formula & space group & case & functional & remark & theoretical E$_g$ (direct) [eV] & experimental value \\
\hline
CrSi2 & P6422 & -2.25% biaxial strain in the (0001) plane & DFT-LDA & - & 0.666 & unstrained CrSi2 (P6222): smallest direct gap = 0.67 eV (optical absorption) \\
In$_3$GaAl$_2$Sb$_6$ & P$\bar{4}$m2 & - & PW91 & - & 0.257 & - \\
AlB$_4$N$_4$P & R3m & under biaxial strain of +1.5% in the (0001) plane & r²SCAN & - & 1.587 & - \\
Sr$_2$HfSnO$_6$ & C2/m & ε$_{biax}$ = +2% in the (001) plane, all other strains zero & HSE06@PBE & - & 5.232 & - \\
B20 ruthenium monosilicide & - & +3% axial strain along [111] at fixed cross-section & HSE06@PBE & doubtful: the step to a band edge, which was taken from another method's bands, may not hold here & 0.367 & unstrained RuSi (P213): band gap = 0.26 eV (electrical transport) \\
quartz-type aluminum arsenate & - & same cell size and shape as AlPO$_4$ & DFT-LDA & - & 4.040 & - \\
BaSrZr$_2$O$_6$ & Fm$\bar{3}$m & ε$_{biax}$ = +1.6% in the (111) plane, all other strains zero & GGA-PBE & - & 3.069 & - \\
cubic zirconia & - & - & GGA-PBEsol & - & 3.752 & ZrO2 (monoclinic, P21/c): smallest direct gap = 5.3 eV (electron energy loss spectroscopy) \\